Simulation summary

Calculations on EuAu4As4P2 (space group C2/c) with PBE+U yield an enthalpy of formation of -0.19 eV/atom. With EAM (force field), we obtain for Co3Pt2 (space group C2/m) (remark: without LO-TO splitting) a top zone-centre optical mode of 247 cm-1. With PBE+D3(BJ), we obtain for S3Se5Ta3W (space group Pm, no. 6) a density of states within about 0.4 eV of the Fermi energy of 0.503 states/eV per atom. With r2SCAN, we obtain for Mg2O12Sb3Ta (space group Cmm2, no. 35) a volume of 11.3 Å^3/atom. With PBE, we obtain for the Co-Ag-Al compound CoAg2Al (space group P3m1, no. 156) (ferromagnetic) a volume of 15.4 Å^3/atom. With PBE, we obtain for an atomically thin sheet of ordered W0.5Mo0.5S2 (uniaxial strain εyy = +1%, y in-plane and ⊥ shortest lattice vector) a computed lowest direct band-gap energy E_dir of 1.678 eV. When Fe2B (I4/mcm) is measured, the volume is 9.24 Å³/atom (diffraction). Calculations on tetragonal iron hemiboride with PBE yield a volume of 9.0 Å^3/atom. Calculations on ordered Sn0.125Ge0.125Si0.75 (space group P-42m, no. 111) (+0.75% [110] uniaxial strain) with PET-OMat-S (machine-learned potential) yield a lowest zone-center optical phonon frequency (negative if imaginary) of 81.73 cm-1. Calculations on NaCl-type aluminum monophosphide with PBEsol yield a density of states within about 0.2 eV of the Fermi energy of 0.329 states/eV per atom, an average Fermi velocity of 6.640 10⁵ m/s and a ΔE relative to the WZ phase of 205.8 meV atom⁻¹. Calculations on Cd4HgZnS6 (space group Cm) with SevenNet-0 (machine-learned potential) yield a volume of 25.3 Å^3/atom. Calculations on the Pd-Cu-Co-Sn compound PdCuCoSn (space group P3m1, no. 156) with vdW-DF-C09 yield a computed VBM–CBM gap of 0.00 eV. With PBEsol, we obtain for GeSb2SeTe3 (space group R3m) (-2.4% uniaxial strain along [0001]) a mean lateral strain ε_lat of 0.791 %. With PBE, we obtain for the hafnium tungsten oxide HfWO5 (space group Pmm2, no. 25) a volume of 14.5 Å^3/atom. Calculations on an atomically thin sheet of titanium molybdenum telluride TiMoTe4 (+2% uniaxial strain along the shortest lattice vector) with rev-vdW-DF2 (remark: doubtful) yield a work function of 5.10 eV. With rev-vdW-DF2, we obtain for B7N8Sb (space group Cmm2, no. 35) a crystal density of 3.482 g/cc, a mean nearest-neighbor separation of 1.498 Å, a cell parameter a of 5.342 Å, a unit-cell parameter b of 12.04 Å, a unit cell dimension c of 4.590 Å and a mean Sb-site bond distance (CN = 3) of 1.903 Å. Calculations on AlGaNP (space group Pmm2, no. 25) with r2SCAN (remark: doubtful) yield a density of states within about 0.2 eV of the Fermi energy of 0.019 states/eV per atom. Calculations on ordered WS0.25Se1.75 (space group P3m1, no. 156) (+3.6% [1-100] uniaxial strain) with GFN1-xTB (tight binding) yield a volume of 19.1 Å^3/atom. Calculations on VFe2Al (space group Fm-3m) (+1% biaxial strain in the (110) plane) with PBE yield a volume of 11.8 Å^3/atom. Calculations on LiAgSnNi3O8 (space group R3m) with PET-OMat-S (machine-learned potential) yield an elastic modulus C11 of 136.9 GPa, an elastic modulus C12 of 85.41 GPa, an elastic modulus C13 of 73.48 GPa, an elastic modulus C33 of 176.7 GPa and an elastic modulus C44 of -5.57 GPa. Calculations on HgCd3S2Te2 (space group P3m1) with rev-vdW-DF2 yield an enthalpy of formation of -0.45 eV/atom. Calculations on the Mn-Fe-Pt compound MnFePt6 (space group P4/mmm, no. 123) with PBEsol yield a volume of 14.4 Å^3/atom. Calculations on the nickel mercury silicide NiHgSi4 (space group P4/mmm, no. 123) (at 6 GPa) with PBE yield a cell parameter a of 3.607 Å, a unit cell dimension c of 7.464 Å, a crystal density of 6.354 g/cc and a mean nearest-neighbor separation of 2.431 Å. Calculations on Al2As2InP (space group I-4m2, no. 119) (at 2 GPa) with SevenNet-0 (machine-learned potential) yield a volume of 23.6 Å^3/atom. With PBEsol, we obtain for N2OTi2 (space group Cmc2_1, no. 36) (+2% [100] uniaxial strain) (remark: doubtful) a harmonic mean of the directional hole effective masses of 1.864 m0.